Computed values

| Compound | Symmetry | Functional | Cell volume per atom [Å³/atom] | expt. |
|---|---|---|---|---|
| PtSn4 | Ccce | DFT-r2SCAN | 23.9 | volume = 23.39 Å³/atom (diffraction) |